Pt5Se8Te2 (space group P3m1); HSE06; computed bandgap 0.0 eV
triclinic HfTiMo₂O₁₀ (space group P1̄), using the HfZrMo₂O₁₀ cell parameters; BEEF-vdW; computed bandgap 2.2 eV
tetragonal HfFe₂Al (space group P4/mmm), P4/mmm ordering, 33% unlike pairs; PBEsol+DMFT; computed bandgap 0.0 eV
Zr2VS4Se2 (space group P3m1), at 2 GPa; r²SCAN+D3(BJ); computed bandgap 0.0 eV
orthorhombic Na₂SiSe₃ (space group Cmc2₁); BLYP; computed bandgap 2.2 eV
monoclinic Ti₄CoAl₃ (space group Cm), (001) biaxial strain, ε = +0.5%; HSE06; computed bandgap 0.0 eV
cubic CuBGe₄N₄ (space group P4̄3m); HSE06; computed bandgap 1.5 eV
trigonal Ti₃S₃Se₂Te (space group P3m1), using the Mo₃S₃Se₂Te cell parameters; r²SCAN+D3(BJ); computed bandgap 0.0 eV
PdNi3Au3In3 (space group P3m1), -2.4% biaxial strain in the (0001) plane; r²SCAN+rVV10; computed bandgap 0.0 eV
rutile SnO₂ (space group P4₂/mnm); rSCAN; computed bandgap 1.7 eV [expt.: band gap = 3.5 eV (n-type electrode)]
K2NiF4-type Ca₂GeO₄; DD-RSH-CAM; computed bandgap 6.6 eV
Mo4W5 (space group P-3m1); PBEsol; computed bandgap 0.0 eV
monoclinic IrRhSi₂ (space group P2₁/m), (010) biaxial strain, ε = -1%; PBEsol; computed bandgap 0.0 eV
tetragonal MnCo₂Pd₉ (space group P4/mmm), using the MnCo₂Ni₉ cell parameters; HSE03; computed bandgap 0.0 eV
monoclinic Sr₄MgZnSb₄ (space group Cm), (001) biaxial strain, ε = +1.5%; PBEsol; computed bandgap 0.5 eV
tetragonal TlPbBr₃ (space group I4/mcm); r2SCAN; computed bandgap 2.4 eV
monoclinic Ag₂MgZrSeS₃ (space group Pm); vdW-DF-cx; computed bandgap 0.9 eV
monoclinic PdPbS₂Te (space group C2/m); LDA; computed bandgap 0.2 eV
monoclinic ordered HfTe₀.₂₅Se₀.₇₅ (space group C2), (010) biaxial strain, ε = +1.6%; LDA; computed bandgap 0.0 eV
trigonal TiNb₃CN₃ (space group P3m1), (0001) biaxial strain, ε = +1.6%; LDA; computed bandgap 0.0 eV
trigonal Ga₂Al₄As₃Sb₃ (space group P3m1); HSE06; computed bandgap 0.6 eV
rhombohedral In₄Al₂P₃Sb₂As (space group R3), (101̄0) biaxial strain, ε∥ = -2.25%, ε⊥ = 0; PBEsol; computed bandgap 0.0 eV
monoclinic SnTaNbTe₆ (space group Cm); HSE06; computed bandgap 0.0 eV
tetragonal CrCo₇ (space group P4/mmm), (001) biaxial strain, ε = +3%; vdW-DF-cx (remark: doubtful); computed bandgap 0.0 eV
rhombohedral Pb₃CdS₂Se₂ (space group R3̄m); HSE06; computed bandgap 1.0 eV
cubic ordered Zn₀.₂₅Hg₀.₇₅Te (space group P4̄3m); PBEsol; computed bandgap 0.0 eV
trigonal Ga₂Al₄As₅P (space group P3m1); GW (G₀W₀@HSE06); computed bandgap 2.2 eV
Ca2In (space group Pnma), +2% biaxial strain in the (001) plane; LAK; computed bandgap 0.0 eV
C7H5Br2NO2 (space group P-1), -1% uniaxial strain along [010]; M05-2X; computed bandgap 6.4 eV
N (space group P-1), at 3 GPa; HSE06+D3(BJ); computed bandgap 8.4 eV [expt.: N2 (Pa-3): optical gap = 8.5 eV (film, 6 K, VUV absorption)]
BaCaCdP2 (space group Cmc21), on the lattice of BaCaZnP2; B1WC; computed bandgap 1.7 eV
PdSnTeSe3 (space group P21), +2% uniaxial strain along [010]; HSE06; computed bandgap 0.3 eV